Computed values

RbScTe2 [P63/mmc] (+0.8% biaxial strain in the (0001) plane) was studied in MS2, where its theoretical bandgap equals 1.3 eV.
Ca₂Sr₃BaO₆ [C2/m] was studied in PBEsol, where its average electronic part of the relative permittivity equals 3.965 and its n∞ (orientational average) equals 1.991.
Within vdW-DF-C09, AlTiIrTa [F-43m] (remark: not the ground state) is found to have a theoretical bandgap of 0.0 eV.
Within r²SCANh+SOC, ordered Sr₀.₂₅Ca₀.₇₅Te₀.₅S₀.₅ [Cmmm] (+1.5% biaxial strain in the (001) plane, other dimensions held) is found to have a theoretical direct band gap of 2.681 eV.
TaLaMg₂O₆ [C2/m] was studied in PBEsol, where its me* equals 0.56 mₑ.
Within PBEsol, AlInO2 [I4mm] is found to have a theoretical direct band gap of 2.372 eV.
Within r2SCAN, SnAu₂Li [Fm-3m] is found to have an atomic volume of 18 Å^3/atom.
Within HISS+SOC, CaSiSeO₆ [P312] (remark: without LO-TO splitting) is found to have a highest-frequency Γ mode without LO–TO splitting of 842 cm-1.
Within PBEsol, ordered Cd₀.₆Mg₀.₄Te [R3m] is found to have a lowest optical phonon frequency at Γ (imaginary shown as negative) of 21.32 cm-1, a Tr(κL)/3 at 300 K of 4.569 W m⁻¹ K⁻¹, a lattice contribution to the thermal conductivity normal to the c axis at 300 K of 5.102 W m⁻¹ K⁻¹ and a mean phonon thermal conductivity κph at 300 K, excluding phonon-isotope scattering of 4.648 W m⁻¹ K⁻¹.
Within PBEsol, AgCuSr [P-6m2] is found to have an electronic DOS in a window of about ±0.2 eV centered on the Fermi energy of 0.400 states/eV per atom, a VRH shear modulus G of 20.49 GPa, a Young's modulus (Voigt–Reuss–Hill average) of 53.89 GPa, a single-crystal elastic constant C11 of 90.20 GPa, a single-crystal elastic constant C12 of 52.16 GPa and a single-crystal elastic constant C13 of 33.40 GPa.
Within LDA, AlCu₂Pt [F-43m] is found to have an electronic DOS in a window of about ±0.2 eV centered on the Fermi energy of 0.314 states/eV per atom and a Fermi velocity averaged over the Fermi surface of 10.27 10⁵ m/s.
Within HSE06, AuYSr₂O₆ [Fm-3m] (remark: doubtful) is found to have a harmonic mean of the directional hole effective masses of 1.361 mₑ.
Within r²SCAN+rVV10+SOC, Bi₂BaS₄ [R-3m] is found to have a me* of 0.32 mₑ.
Au₃CuAg₄P₄ [I-42m] was studied in r2SCAN, where its electronic DOS in a window of about ±0.4 eV centered on the Fermi energy equals 0.364 states/eV per atom.
boron nitride [Fmm2] was studied in HSE06, where its theoretical bandgap equals 4.7 eV. Measurements on BN (h-BN, P63/mmc) find a band gap of 6.1 eV.
Within optB86b-vdW, CV₂ [P-3m1] is found to have an atomic volume of 11 Å^3/atom. Measurements on CV2 (Pbcn) find a volume of 10.99 Å³/atom (diffraction).